We ran r2SCAN meta-GGA on MgN5O2P3Sr (No. 14) and found that its enthalpy of formation is -1.56 eV atom⁻¹.
When lithium cobalt(II) phosphate (No. 9) is calculated with r²SCAN+U, the enthalpy of formation is -2.28 eV atom⁻¹.
When trinickel bis(arsenate) (No. 64) is calculated with r2SCAN meta-GGA, the enthalpy of formation is -1.32 eV atom⁻¹. Experimentally, Ni3(AsO4)2 (phase not stated) has a formation enthalpy of -1849.3 kJ/mol (298.15 K).
We ran r2SCAN meta-GGA on Ag8F28MoSc3Zn4 (No. 6) and found that its enthalpy of formation is -2.53 eV atom⁻¹.
We ran r²SCAN+rVV10 on Pb5Te4Se (I4/mmm) and found that its enthalpy of formation is -0.51 eV atom⁻¹.
When zinc pyrovanadate (No. 227) is calculated with r2SCAN meta-GGA, the enthalpy of formation is -2.04 eV atom⁻¹.
When lead zinc tin telluride (Pb11ZnSn4Te16) (No. 8) is calculated with HSEsol, the enthalpy of formation is -0.38 eV atom⁻¹.
We ran r²SCAN+rVV10 on potassium octafluororhenate(VI) (No. 62) and found that its enthalpy of formation is -2.77 eV atom⁻¹.
When yttrium palladium telluride (Y5Pd2Te2) (No. 64) is calculated with DFT (PBEsol), the enthalpy of formation is -1.02 eV atom⁻¹.
When cadmium monosulfide (No. 186) is calculated with r²SCAN+rVV10, the enthalpy of formation is -0.78 eV atom⁻¹. As measured, CdS (greenockite, P63mc) has a formation enthalpy of -161.9 kJ/mol (298.15 K).
When Sm3InN (Pm-3m) is calculated with r2SCAN meta-GGA, the enthalpy of formation is -1.11 eV atom⁻¹.
When Ag3AsSe3 (No. 161) is calculated with r²SCAN+rVV10, the enthalpy of formation is -0.12 eV atom⁻¹. When it is measured, the formation enthalpy is -101.8 kJ/mol (powder, 298 K, EMF with solid electrolyte).
We ran r2SCAN meta-GGA on lanthanum nickel arsenide (LaNi2As2) (No. 139) and found that its enthalpy of formation is -0.90 eV atom⁻¹.
When lanthanum nickel sulfide (La2NiS) (No. 12) is calculated with r²SCAN+rVV10, the enthalpy of formation is -1.22 eV atom⁻¹.
We ran r2SCAN meta-GGA on Ba3PtGa2 (Pnma) and found that its enthalpy of formation is -0.57 eV atom⁻¹.
When barium magnesium chromium sulfide (Ba17MgCr12S36) (No. 1) is calculated with r2SCAN meta-GGA, the enthalpy of formation is -1.75 eV atom⁻¹.
We ran r2SCAN meta-GGA on zinc gallium selenide (Zn3Ga2Se6) (No. 5) and found that its enthalpy of formation is -0.79 eV atom⁻¹.
We ran r2SCAN meta-GGA on delta-AuSn and found that its enthalpy of formation is -0.13 eV atom⁻¹. Experimentally, it has a formation enthalpy of -30.51 kJ/mol (273 K, liquid-metal solution calorimetry).
When lanthanum orthoantimonate (No. 14) is calculated with r2SCAN meta-GGA, the enthalpy of formation is -2.58 eV atom⁻¹.
When Ba4CN4 (No. 62) is calculated with r2SCAN meta-GGA, the enthalpy of formation is -0.77 eV atom⁻¹.
When scandium zirconium nitride (Sc3Zr4N8) (No. 2) is calculated with r2SCAN meta-GGA, the enthalpy of formation is -1.96 eV atom⁻¹.
We ran HSE06+D3 on Ta3SI4Cl3 (P3m1) and found that its enthalpy of formation is -0.99 eV atom⁻¹.
We ran r2SCAN meta-GGA on titanium oxide (Ti10O13) (No. 12) and found that its enthalpy of formation is -3.00 eV atom⁻¹.
We ran revTPSS on Ta2Rh5Ge (Pbam) and found that its enthalpy of formation is -0.62 eV atom⁻¹.